compound  space group  system  method  remark  result  observed
Zr2RuVN4  P3m1, no. 156  -  r²SCAN  -  volume 10.8 Å³/atom  -
pyrite-type GeN2  -  external pressure of 10 GPa  r²SCAN  -  static permittivity 13.7  -
TaTiSi4  Amm2  -  PBEsol  -  energy of formation -0.52 eV/atom  -
Cr3Si  Pm-3n, no. 223  (110)-plane biaxial strain: -3.6%  r²SCAN  -  volume 10.7 Å³/atom  unstrained Cr3Si (Pm-3n): volume 11.81 Å³/atom (diffraction)
NdNi4In  F-43m, no. 216  in the NdNi4Cd lattice  LDA+U  -  net moment 0.50 μB/atom  -
Sn3P4  P-43m, no. 215  -  PBEsol  -  elastic constant C44 37.97 GPa; Poisson's ratio (Hill average) 0.223; longitudinal speed of sound in a polycrystal 4.170 km/s; transverse speed of sound in a polycrystal 2.490 km/s; elastic Debye temperature 283.7 K  -
PbBeZn2S4  P3m1, no. 156  -  PBEsol  -  mean electron mass 0.92 m_e  -
Ga3NP2  Imm2  +1.6% biaxial strain in the (001) plane  B1WC  -  theoretical smallest direct gap 1.217 eV  -
LuO3  Cmcm, no. 63  (001)-plane biaxial strain: +2%  r²SCAN  -  density of states within about 0.2 eV of the Fermi level 1.061 states/eV per atom; energy relative to the unstrained cell 4.126 meV/atom; mean in-plane stress, positive in tension 3.042 GPa  -
LaScPt2Zn  I-4m2, no. 119  (001)-plane biaxial strain: -1.5%  r²SCAN  -  theoretical band gap 0.00 eV  -
TiN  -  (001)-plane biaxial strain: +1.5%  GFN1-xTB (tight binding)  -  volume 9.3 Å³/atom  unstrained TiN (Fm-3m): volume 9.51 Å³/atom (diffraction)
Pt2PdAl  Fmmm, no. 69  -  LDA  -  theoretical band gap 0.00 eV  -
ordered AlP0.75As0.25  P-4m2, no. 115  +1.6% [100] uniaxial strain, lateral dimensions fixed  MN12-SX  -  theoretical smallest direct gap 2.185 eV  -
BaSr2Y4O9  R3  -  LDA  doubtful: it includes the strain energy of another functional's geometry  energy of formation -3.55 eV/atom  -
TiTa2N  P4/nmm, no. 129  -  HISS  -  density of states within about 0.2 eV of the Fermi level 0.357 states/eV per atom  -
anti-CdI2-type Ti2O  P-3m1  +1.5% shear strain between [11-20] and [1-100]  PBEsol+DMFT  -  largest lasting moment of a d shell in the paramagnet 0.071 μB; largest instantaneous moment of a d shell 1.575 μB; mass enhancement of the quasiparticles 1.221  -